| Formula | Symmetry | System | Theory | Remark | Theoretical bandgap [eV] | experiment |
|---|---|---|---|---|---|---|
| Al$_4$As$_3$Ga$_2$Sb$_3$ | No. 8 | +0.75% (100) biaxial strain | PBE+D3(BJ) | - | 0.40 | - |
| Mg$_2$O$_6$SiSn | No. 146 | +1.5% (0001) biaxial strain | PBE0 | - | 5.55 | - |
| InN$_4$Sc$_2$Y | No. 166 | - | WC | - | 0.67 | - |
| AgH | No. 186 | - | HSEsol | - | 1.59 | - |
| vacancy-ordered double perovskite Cl$_6$Cs$_2$Te | - | - | HSE06@PBE | - | 3.42 | optical gap 3.15 eV (powder, 300 K, UV-vis absorption) |
| SSe$_3$Sn$_2$ | No. 164 | at a pressure of 0.5 GPa | HSE06@PBE | - | 1.28 | - |
| O$_7$Sn$_4$Te | No. 25 | - | HSEsol | - | 0.00 | - |
| pyrargyrite Ag$_3$S$_3$Sb | - | +2.4% (0001) biaxial strain | WC | - | 0.32 | unstrained Ag3S3Sb (pyrargite, R3c): optical gap 1.93 eV (single crystal, 300 K, absorption edge) |
| 4H-CSi | - | +1.6% (11-20) biaxial strain | GFN1-xTB (tight binding) | - | 2.30 | unstrained CSi (4H, P63mc): band gap 3.26 eV (below 5 K) |
| ClHNa$_2$ | No. 166 | - | r²SCAN | - | 4.62 | - |
| Al3B3N5P | P3m1 | - | TPSS | - | 0.00 | - |
| CaMg$_2$Sb$_2$ | No. 164 | - | LDA (VWN) | - | 0.69 | - |
| CdMnTe$_2$ | No. 8 | -0.75% (001) biaxial strain | PBEsol0 | doubtful: the step to a band edge, which was taken from another method's bands, may not hold here | 2.83 | unstrained CdMnTe2 (alloy, F-43m): band gap 2.2 eV (293 K, optical absorption edge) |
| Cl$_6$HfPb | No. 51 | - | vdW-DF-cx | - | 0.00 | - |
| Cu$_7$O$_4$Tl | No. 10 | - | HSEsol | - | 1.22 | - |
| SnSi3O8 | C2/m | C2/m order | HSE06@PBE | - | 5.59 | - |
| O$_8$Ti$_3$Zr | No. 10 | -3% (010) biaxial strain | HSE06 | - | 3.64 | - |
| BN | No. 187 | - | LDA | - | 4.16 | optical gap 6.04 eV (deep-UV cryogenic micro-photoluminescence of the exciton) |
| Ag | No. 166 | uniaxially strained by +3% along [1-100], zero transverse strain | LDA | - | 0.00 | unstrained Ag (Fm-3m): band gap 0 eV (a metal, no gap) |
| CdHgSe$_2$Te$_2$Zn$_2$ | No. 35 | [010]–[100] shear strain: +6.75% | PBE | doubtful: the gap is so narrow that the bands may be crossed or inverted | 0.03 | - |
| NbSe$_2$Te$_2$Tl | No. 187 | - | r²SCAN+D3(BJ) | - | 0.00 | - |
| Sn2ZrTiO6 | R3m | - | PBEsol | - | 2.01 | - |
| Ni5Ge3 | C2/c | at 5 GPa | PBEsol | - | 0.00 | - |
| rutile MgF2 | P42/mnm | - | RPBE | - | 7.41 | optical gap 11.8 eV (single crystal, approximate one-photon absorption edge) |